We ran DFT-PBE on Sc2SeTe2 (space group P-6m2) (-1% biaxial strain in the (0001) plane) and found that its computed E_gap is 0.0 eV.

When MgCdS2 (space group P3m1) (at 8 GPa) is calculated with hybrid DFT (HSE06), the computed E_gap is 3.6 eV.

We ran PBE+rVV10L on In₂NTe (space group R3̄m, rhombohedral) and found that its computed E_gap is 0.0 eV.

We ran HSEsol on cinnabar-type HgSe (+1.5% biaxial strain in the (0001) plane) and found that its computed E_gap is 1.2 eV. Experiment gives unstrained HgSe (F-43m) a band gap of 0.0 eV (zero-gap material).

We ran GW (G0W0 from PBE) on BaCaF₄ (space group P4/mmm, tetragonal) (on the lattice of BaSrF4) and found that its computed E_gap is 9.1 eV.

We ran hybrid DFT (HSE06) on InSc₃N₄ (space group Pmm2, orthorhombic) and found that its computed E_gap is 2.4 eV.

When InH₂F (space group P4/mmm, tetragonal) (+1.5% uniaxial strain along [001]) is calculated with optB86b-vdW, the computed E_gap is 0.0 eV.

We ran DFT-PBE on γ-Si3N4 (space group Fd-3m) and found that its computed E_gap is 3.3 eV. Experiment gives Si3N4 (Fd-3m) a band gap of 4.8 eV (cubic spinel, powder, soft X-ray absorption and emission spectroscopy).

We ran DFT-PBE on a sheet of BiSbSTe2 and found that its computed E_gap is 0.8 eV.

When AgLi (space group P4/mmm, tetragonal) is calculated with RPBE, the computed E_gap is 0.0 eV.

When In₃AlGa₂P₆ (space group P31m, trigonal) (+2% biaxial strain in the (0001) plane) is calculated with r2SCAN+D3(BJ), the computed E_gap is 1.3 eV.

When Sb₄SeTe₅ (space group C2/m, monoclinic) (-1.5% uniaxial strain along [100]) is calculated with DFT (LDA), the computed E_gap is 0.0 eV.